formula; symmetry; case; expt.; theory; remark; result
zinc-blende ZnSe(1 1 0) surface; -; 18.3 Å thick film; bulk ZnSe (F-43m): band gap 2.58 eV (298 K); GLLB-SC; -; computed smallest direct gap 2.593 eV
YScAlN3; P3m1; (11-20) surface, 4.8 Å film; -; DFT-PBE; -; electron affinity 2.54 eV
SnCSi6; #160; -; -; DFT-PBE; -; volume 19.1 Å³/atom
BaSrO2(1 1 0) surface; #123; 8.2 Å thick film; -; HSE06@PBE; -; electron affinity 1.06 eV
beta-silicon nitride(0001) surface; -; 5.8 Å thick film; -; RPBE; -; ionization potential 6.06 eV
Na3Ag5Se4; P-43m; -; -; DFT-PBEsol; -; highest zone-centre vibration of the computed cell 230.0 cm⁻¹
alpha-Sr2VO4(0 0 1) surface; -; 6.3 Å thick film; -; DFT-PBEsol; -; magnetic moment 0.11 μB/atom
beta-quartz germania; #180; -; GeO2 (P42/mnm): volume 9.26 Å³/atom (diffraction); DFT-PBEsol; -; volume 16.4 Å³/atom
rock-salt CaS; Fm-3m; (001) surface, 8.5 Å film; -; PW91; -; ionization potential 4.88 eV
Al4N3P; P3m1; (11-20) surface, 6.5 Å film; -; DFT-r2SCAN; -; ionization potential 5.02 eV
semi-Heusler copper manganese antimonide; -; -; ordered moment 3.4 μB (for Mn, 10 K, time-of-flight neutron powder diffraction refinement); DFT-PBEsol; not the ground state; "density of states within about 0.4 eV of the Fermi level 0.530 states/eV per atom; spin polarisation near the Fermi level -33.81 %; largest spin moment on one atom 3.794 μB"
ScAlN2; #8; neutral Sc vacancy (VSc) (site 3 of 3), supercell size: 36 atoms; -; DFT (LDA); -; "computed widest gap near the Fermi level 1.222 eV; computed gap between filled and empty levels 0.000 eV"
Ga3AlS6; #8; -; -; DFT-PBE; -; volume 19.8 Å³/atom
MoW2S6; #8; 2D slab, 1L; -; DFT-PBE; -; electron effective mass 0.35 m_e
TiSnSe4; #12; -; -; DFT (LDA); -; volume 22.6 Å³/atom
Co2AgCu4; #12; -; -; DFT-PBE; -; formation energy 0.19 eV/atom